Simulation summary

Within DFT (PBEsol), Co4Pt3Mn2 [C2/m] (-1.2% biaxial strain in the (001) plane) is found to have a cell volume per atom of 12.4 Å^3/atom.
Within LDA+U, Ti3SbO2 [P-3m1] (at 9 GPa) is found to have a cell volume per atom of 11.9 Å^3/atom.
Within DFT-LDA, high quartz (silica) is found to have a cell volume per atom of 13.5 Å^3/atom. Experiment gives it a volume of 13.23 Å³/atom (diffraction).
Within rev-vdW-DF2, KHCl<sub>2</sub> [P2<sub>1</sub>/m] is found to have a cell volume per atom of 25.3 Å^3/atom.
SrCd<sub>2</sub>YTe<sub>4</sub> [P2/m] was studied in HSE06 hybrid DFT, where its cell volume per atom equals 32.2 Å^3/atom.
Within MACE-MPA-0 (machine-learned potential), Ga<sub>5</sub>AlB<sub>2</sub>N<sub>8</sub> [P3m1] (P = 12 GPa) is found to have a cell volume per atom of 9.5 Å^3/atom.
Sc<sub>2</sub>Pt<sub>11</sub>AuIn<sub>2</sub> [I4/mmm] was studied in DFT (PBEsol), where its cell volume per atom equals 15.8 Å^3/atom.
Within PET-OMAD-S (machine-learned potential), C14 YOs<sub>2</sub> (+2.4% (0001) biaxial strain) is found to have a cell volume per atom of 17.8 Å^3/atom.
Ag3CeSb2 [P-3m1] was studied in DFT (PBEsol), where its cell volume per atom equals 22.1 Å^3/atom.
Within r2SCAN meta-GGA, Bi<sub>2</sub>YInO<sub>6</sub> [Pc] (-1.2% (001) biaxial strain) is found to have a cell volume per atom of 14.7 Å^3/atom.
Within r2SCAN+rVV10, tin monosulfide [P2<sub>1</sub>/m] (+2% (001) biaxial strain) is found to have a cell volume per atom of 24.9 Å^3/atom. Experimentally, unstrained SnS (Pnma) has a volume of 24.31 Å³/atom (diffraction).
Ca2Ni3 [P-3m1] was studied in MS-B86bl, where its cell volume per atom equals 22.7 Å^3/atom.
SrAl<sub>2</sub>P<sub>2</sub> [P6<sub>3</sub>/mmc] was studied in r2SCAN meta-GGA, where its cell volume per atom equals 22.8 Å^3/atom.
Within PET-MAD-S 1.6 (machine-learned potential), SrPd<sub>2</sub>In [Pmma] is found to have a cell volume per atom of 22.8 Å^3/atom.
gadolinia [P6<sub>3</sub>/mmc] was studied in DFT (PBEsol), where its cell volume per atom equals 15.6 Å^3/atom. Experiment gives Gd2O3 (Ia-3) a volume of 15.70 Å³/atom (diffraction).
Mn<sub>3</sub>Co<sub>2</sub>PtNi<sub>2</sub> [Fmm2] was studied in r2SCAN meta-GGA (remark: doubtful: it relaxed to a cell whose proportions differ from the given one's by over 8%), where its cell volume per atom equals 12.6 Å^3/atom.